Calculated properties

Calculations on bismuth oxyselenide [I4/mmm] with LAK yield a heat of formation of -1.0 eV/atom. Measurements on it find a formation enthalpy of -437.7 kJ/mol, or -0.9072 eV/atom (298 K, temperature dependence of measured decomposition pressure).

Calculations on beta-Ti₃Au [Pm3̄n] with revTPSS yield a length of lattice vector a of 5.056 Å. In experiments on Ti3Au (Pm-3n), a = 5.096 Å (A15, X-ray diffraction).

With vdW-DF2, we obtain for HgCr2S4 [Fd-3m] a heat of formation of -0.6 eV/atom.

Calculations on rutile-type chromium(IV) oxide with r²SCAN+D4 yield a cell volume per atom of 9 Å^3/atom. Experimentally, CrO2 (P42/mnm) has a volume of 9.50 Å³/atom (diffraction).

Calculations on B2 caesium chloride with PBE0 yield a heat of formation of -2.1 eV/atom. Measurements on CsCl (Pm-3m) find a formation enthalpy of -443.04 kJ/mol, or -2.2959 eV/atom (298 K).

With HSE06, corrected for spin-orbit coupling, we obtain for tetragonal CsAuBr₃ perovskite a heat of formation of -1.0 eV/atom.

With HSE06, we obtain for Ba₅Nb₄O₁₅ [P3̄m1] a calculated band gap of 4.3 eV. When Ba5Nb4O15 (P-3m1) is measured, the band gap is 3.85 eV (layered perovskite).

With r²SCAN+D4, we obtain for cubic calcium zirconium trioxide a heat of formation of -3.4 eV/atom. When CaZrO3 (Pnma) is measured, the formation enthalpy is -1767 kJ/mol (298 K, Kubaschewski's thermochemical tables).

With PET-MAD (a learned potential that was trained on r²SCAN), at its own relaxed structure and not DFT's, we obtain for zinc orthosilicate [R3̄] a heat of formation of -2.3 eV/atom. Experiment gives it a formation enthalpy of -379.8 kcal/mol (willemite, 298 K).

With HSE06, we obtain for Th₂Se₅ [Pbcn] a heat of formation of -1.7 eV/atom.

Calculations on EuCd2P2 [P-3m1] with vdW-DF-cx yield a Eu spin moment of 6.73 μ_B.

Calculations on lacunar spinel GaV₄S₈ [F4̄3m] with AM05 yield a net magnetization of 0.0 μ_B/atom. In experiments on it, the saturation moment per atom is 0.062 μB.

Calculations on KInSe₂ [C2/c] (using the r2SCAN-rVV10 relaxed structure) with HISS yield a calculated min. direct gap of 2.93 eV. When KInSe2 (C2/c) is measured, the band gap is 2.71 eV (film, UV/visible spectroscopy).

Calculations on PdPb2 [I4/mcm] with SCAN yield a longitudinal elastic wave velocity of 2.87 km s⁻¹, a transverse sound velocity of 1.24 km s⁻¹ and a Debye temperature θ_D of 145 K. In the lab, it shows a Debye temperature of 152 K (calorimetric, low-temperature specific heat).

With PBE, we obtain for δ-AuSn [P6₃/mmc] a length of lattice vector a of 4.411 Å and a c of 5.671 Å. As measured, it has a = 4.31, c = 5.51 Å (NiAs type).

With rev-vdW-DF2, we obtain for BaH2 [Pnma] a heat of formation of -0.6 eV/atom. In the lab, it shows a formation enthalpy of -40.96 kcal/mol (298 K).